Computed values

Formula, Space group, System, Theory, Hole effective mass (harmonic mean over directions) [m₀], Strain energy [meV atom⁻¹], Average in-plane stress (σxx + σyy)/2 (tensile > 0) [GPa], experiment
3R-WS2, R3m, -2.4% biaxial strain in the (0001) plane, vdW-DF-C09, 0.731, 19.91, -7.895, "WS2 (single-layer 2H, P63/mmc): hole mass = 0.45 m_e (monolayer, doped, 85 K, ARPES)"